| Formula | Symmetry | Functional | Formation energy from the elements [eV atom⁻¹] | experiment |
|---|---|---|---|---|
| BaAg₄O₃ | Cmcm, #63 | r²SCAN | -0.82 | - |
| Co₃TiS₅ | Cm, #8 | r2SCAN+rVV10 | -0.73 | - |
| InGeSb | P6₃mc, #186 | r2SCAN+rVV10 | 0.10 | - |
| TbInSiO₅ | C2/c, #15 | r²SCAN | -2.94 | - |
| CsRbSc₆In₆(NO₂)₂F₄₀ | Pm, #6 | r²SCAN | -3.10 | - |
| W₂RhZn | P4/nmm, #129 | r²SCAN | 0.04 | - |
| Sc₂Rh₄IrAlB₂ | P4/mbm, #127 | r²SCAN | -1.01 | - |
| FeB-type YPt | - | r²SCAN | -1.35 | formation enthalpy -208 kJ/mol, or -1.078 eV/atom (powder, direct synthesis calorimetry at 1473 K) |